Computed values

r²SCAN+D3 gives monoclinic MgGa2S4 (space group C2/c) a cell length a of 12.714 Å, a lattice parameter b of 22.509 Å, a lattice parameter c of 6.379 Å and a unit-cell angle β of 108.68 deg.
HSE06+D3 predicts that cubic EuB6 (space group Pm-3m) has a cell length a of 4.128 Å. Measurements on it find a = 4.175 Å (CaB6 type).
r²SCAN+D4 predicts that Bi3O4Cl (space group C2/c) has a cell length a of 19.303 Å, a lattice parameter b of 5.663 Å, a lattice parameter c of 5.697 Å and a unit-cell angle β of 105.81 deg.
SCAN predicts that triclinic NaYbP2S6 (space group P-1) has a cell length a of 6.911 Å, a lattice parameter b of 7.092 Å, a lattice parameter c of 9.106 Å, an α of 87.01 deg, a unit-cell angle β of 88.07 deg and a lattice angle γ of 88.32 deg.
rVV10 gives tetragonal BiOI (space group P4/nmm) a cell length a of 4.060 Å and a lattice parameter c of 9.308 Å. As measured, it has a = 3.984, c = 9.128 Å (tetragonal).
r²SCANh gives hexagonal Be (space group P63/mmc) a cell length a of 2.265 Å and a lattice parameter c of 3.557 Å. Measurements on Be (P63/mmc) find a = 2.286, c = 3.584 Å (hcp).
optB86b-vdW predicts that PrNi (space group Cmcm) has a cell length a of 3.829 Å, a lattice parameter b of 10.552 Å and a lattice parameter c of 4.313 Å. Experimentally, PrNi (Cmcm) has a = 3.831, b = 10.543, c = 4.369 Å (diffraction, on the paper's own axes).
B3LYP gives Sr2PbO4-type Cd2SnO4 a cell length a of 5.607 Å, a lattice parameter b of 10.141 Å and a lattice parameter c of 3.228 Å. Measurements on Cd2SnO4 (Pbam) find a = 5.546, b = 9.888, c = 3.193 Å (diffraction, on the paper's own axes).
r²SCAN+D3 gives chalcopyrite CuInS2 (space group I-42d) a cell length a of 5.491 Å and a lattice parameter c of 11.078 Å. As measured, it has a = 5.51 Å (chalcopyrite).
r²SCAN0 gives hexagonal Li3N (space group P6/mmm) a cell length a of 3.584 Å and a lattice parameter c of 3.838 Å. Measurements on it find a = 3.665, c = 3.889 Å.
GGA-PBE predicts that Cr2AlC MAX phase has a cell length a of 2.847 Å and a lattice parameter c of 12.715 Å. As measured, it has a = 2.86, c = 12.82 Å (H phase).
PBE+D3 predicts that CaGeO3 perovskite (space group Pnma) has a cell length a of 5.332 Å, a lattice parameter b of 7.493 Å and a lattice parameter c of 5.286 Å. In the lab, it shows a = 5.269, b = 7.445, c = 5.261 Å (diffraction, on the paper's own axes).
optB88-vdW predicts that NaGe3P3 (space group Pmc21) has a cell length a of 3.664 Å, a lattice parameter b of 8.360 Å and a lattice parameter c of 10.454 Å. As measured, NaGe3P3 (Pmc21) has a = 3.628, b = 8.407, c = 10.332 Å (93 K, diffraction, on the paper's own axes).
HSEsol predicts that tetragonal TbB4 (space group P4/mbm) has a cell length a of 7.061 Å and a lattice parameter c of 3.994 Å. When it is measured, a = 7.119, c = 4.029 Å (tetragonal).
PBE0 gives cubic RbCaF3 (space group Pm-3m) a cell length a of 4.476 Å. Experiment gives it a = 4.45 Å (cubic perovskite).
BLYP predicts that orthorhombic ZrGeTe4 (space group Cmc21) (remark: it relaxed far from the starting structure) has a cell length a of 4.141 Å, a lattice parameter b of 31.986 Å and a lattice parameter c of 11.509 Å. As measured, it has a = 3.986, b = 15.95, c = 11.021 Å (orthorhombic layered, single crystal XRD, on the paper's own axes).
GGA-PBE predicts that RbSn2Br5 (space group I4/mcm) has a cell length a of 8.548 Å and a lattice parameter c of 15.481 Å. In the lab, it shows a = 8.433, c = 14.735 Å (tetragonal, (NH4)Pb2Br5 type, 295 K, neutron powder diffraction).
DFT-LDA predicts that Ca12Al14O33 (space group I-4) has a cell length a of 11.860 Å and a lattice parameter c of 11.759 Å.
LAK predicts that cubic Ag (space group Fm-3m) has a cell length a of 4.261 Å. Experiment gives it a = 4.085 Å (fcc).
AM05 predicts that wolframite InNbO4 has a cell length a of 4.852 Å, a lattice parameter b of 5.808 Å, a lattice parameter c of 5.147 Å and a unit-cell angle β of 91.00 deg. As measured, it has a = 4.836, b = 5.771, c = 5.144 Å (powder X-ray diffraction, on the paper's own axes).
BEEF-vdW gives cubic MgS (space group F-43m) a cell length a of 5.709 Å. In experiments on it, a = 5.62 Å (zincblende).
rev-vdW-DF2 gives orthorhombic Ga2Sn2S5 (space group Pna21) a cell length a of 12.462 Å, a lattice parameter b of 6.251 Å and a lattice parameter c of 10.927 Å. Experimentally, it has a = 12.41, b = 6.22, c = 10.88 Å (diffraction, on the paper's own axes).
r²SCAN+D3 predicts that CeCu2Si2 (space group I4/mmm) has a cell length a of 4.036 Å and a lattice parameter c of 9.864 Å. When it is measured, a = 4.103, c = 9.926 Å (ThCr2Si2 type, polycrystal, cast sample, <200 ppm Fe, X-ray Guinier powder).
vdW-DF3-opt2 gives full-Heusler Ru2TiGe a cell length a of 6.043 Å. As measured, it has a = 6.034 Å (polycrystal, 300 K, powder X-ray diffraction).
optB88-vdW gives KB6 (space group Pm-3m) a cell length a of 4.212 Å. Experiment gives KB6 (Pm-3m) a = 4.232 Å (CaB6 type, 300 K, X-ray diffraction).
r2SCAN meta-GGA predicts that monoclinic CoPS3 (space group C2/m) has a cell length a of 5.899 Å, a lattice parameter b of 10.254 Å, a lattice parameter c of 6.868 Å and a unit-cell angle β of 106.94 deg. As measured, CoPS3 (C2/m) has a = 5.895, b = 10.19 Å (monoclinic layered, single crystal, 160 K, single-crystal neutron diffraction, on the paper's own axes).
MS2 predicts that alpha-P4S3 (space group Pnma) has a cell length a of 10.730 Å, a lattice parameter b of 9.828 Å and a lattice parameter c of 15.010 Å. In experiments on P4S3 (Pnma), a = 10.456, b = 9.548, c = 13.625 Å (diffraction, on the paper's own axes).
PBE+D3 gives orthorhombic CsPbBr3 (space group Pnma) a cell length a of 8.411 Å, a lattice parameter b of 11.758 Å and a lattice parameter c of 8.084 Å. In the lab, it shows a = 5.874 Å (perovskite, on the paper's own axes).
revPBE+D3 predicts that Ba4Cu3Ge20 clathrate has a cell length a of 10.632 Å. Experimentally, Ba4Cu3Ge20 (Pm-3n) has a = 10.676 Å (diffraction).
BEEF-vdW predicts that orthorhombic Pd2Al (space group Pnma) has a cell length a of 5.513 Å, a lattice parameter b of 4.132 Å and a lattice parameter c of 7.900 Å.
PBE+D3 predicts that chalcopyrite LiGaTe2 (space group I-42d) has a cell length a of 6.259 Å and a lattice parameter c of 11.809 Å. In the lab, it shows a = 6.338, c = 11.701 Å (chalcopyrite, 300 K, powder XRD).
rev-vdW-DF2 gives monoclinic Ni3Sn4 (space group C2/m) a cell length a of 12.251 Å, a lattice parameter b of 4.063 Å, a lattice parameter c of 5.244 Å and a unit-cell angle β of 104.89 deg. When it is measured, a = 12.214, b = 4.06, c = 5.219 Å (diffraction, on the paper's own axes).